Formula & Symmetry & System & Theory & Remark & Result & measured \\
\hline
BaRu$_{3}$Cu$_{2}$ & P6/mmm, #191 & - & HSE06 & - & compression modulus 138 GPa & - \\
LaCdPS & R$\bar{3}$m, #166 & - & PBEsol & - & isotropic shear modulus μ (Hill approximation) 28.54 GPa; modulus of elasticity (Hill average) 74.85 GPa; C$_{11}$ 106.5 GPa; C$_{12}$ 54.70 GPa; C$_{13}$ 44.25 GPa & - \\
beta-HgS & F-43m & - & vdW-DF3-opt1 & - & Θ$_{D}$ (elastic) 151.8 K & HgS (phase not stated): Debye temperature 152 K (calorimetric, extrapolated to 0 K) \\
Ga$_{2}$AlP$_{2}$As & I4/mmm, #139 & - & PBEsol & - & formation energy from the elements -0.1 eV per atom & - \\
CrGa & Fd$\bar{3}$m, #227 & - & HISS & - & cell volume per atom 16 A^3/atom & CrGa (R-3m): volume 13.78 Å³/atom (diffraction) \\
TaSe$_{2}$ & Fmm2, #42 & - & HSE06+D3(BJ) & - & cell volume per atom 21 A^3/atom & TaSe2 (P63/mmc): volume 21.75 Å³/atom (diffraction) \\
Ca3MgFe2O9 & P-3m1 & - & HSE06 & doubtful: two programs disagree under PBEsol & computed E$_{gap}$ 1.4 eV & - \\
SrZrSe$_{3}$ & Pnma, #62 & +1% uniaxial strain along [001], other dimensions held & PBEsol & doubtful: the gap is so narrow that the bands may be inverted & average electron effective mass 0.45 m_0 & - \\
tetragonal Zn$_{3}$P$_{2}$ & - & -3% biaxial strain in the (001) plane, other dimensions held & GW (G0W0@r²SCAN) & - & computed direct band gap 0.898 eV & unstrained Zn3P2 (P42/nmc): band gap 1.5 eV \\
CaY$_{2}$ZrO$_{6}$ & R3, #146 & +4.5% shear strain between [0001] and [11-20] & PBEsol & - & strain energy 5.453 meV atom⁻¹; stress in shear 2.800 GPa & - \\
Ti2TaMo & P4/mmm & - & PBEsol & - & cell volume per atom 16 A^3/atom & - \\
Rb$_{2}$CaSn$_{2}$Se$_{4}$ & C2/m, #12 & - & PBEsol & - & average electron effective mass 0.29 m_0 & - \\
BaCaSc$_{4}$O$_{8}$ & F$\bar{4}$3m, #216 & - & r2SCAN & - & cell volume per atom 14 A^3/atom & - \\
PtNi$_{2}$ & P$\bar{3}$m1, #164 & - & BEEF-vdW & - & formation energy from the elements 0.0 eV per atom & - \\
baddeleyite (ZrO$_{2}$) & - & - & LDA & doubtful: it includes the strain energy of another functional's geometry & formation energy from the elements -3.9 eV per atom & formation enthalpy -258.1 kcal/mol (monoclinic) \\
SnPt$_{2}$SSe$_{5}$ & Cm, #8 & - & rev-vdW-DF2 & - & formation energy from the elements -0.4 eV per atom & - \\
Zr3TiSe8 & Imm2 & - & HSE06 & - & formation energy from the elements -1.3 eV per atom & - \\
TiAgF$_{6}$ & Fm$\bar{3}$m, #225 & - & r2SCAN & - & cell volume per atom 17 A^3/atom & TiAgF6 (P-1): volume 14.10 Å³/atom (diffraction) \\
C$_{3}$Cl$_{3}$N$_{3}$ & C2/c, #15 & at 2 GPa & r²SCAN+D3(BJ) & - & cell volume per atom 15 A^3/atom & C3Cl3N3 (Pmmn) at ambient pressure: volume 21.63 Å³/atom (diffraction) \\
CrZrN2 & C2/m & spins 120° spiral & BLYP & - & magnetization M 0.0 μB per atom & - \\
TlNO$_{2}$ & P3$_{1}$21, #152 & -2.4% biaxial strain in the (0001) plane & MACE-MPA-0 (machine-learned potential) & - & cell volume per atom 18 A^3/atom & - \\
CaAu2GeS2Se2 & C2 & -1.2% biaxial strain in the (100) plane & rev-vdW-DF2 & - & hole effective mass (harmonic mean over directions) 0.599 m_0; strain energy 0.977 meV atom⁻¹; average in-plane stress (σ$_{xx}$ + σ$_{yy}$)/2 (tensile > 0) -0.493 GPa & - \\
SrAu$_{2}$GeS$_{4}$ & I222, #23 & - & evGW0@r²SCAN & - & threshold energy for strong absorption (10 per micrometer) 3.393 eV; reflectance R at λ = 589 nm 22.28 %; n at 589 nm 2.788; k at 589 nm 0.008; n at 193 nm 2.446; k at 193 nm 1.760 & - \\
La$_{2}$OsRhSi$_{4}$ & Amm2, #38 & - & PET-OMAD-S (machine-learned potential) & - & lowest optical-branch frequency at the BZ center (negative for an imaginary mode) 96.35 cm^-1 & - \\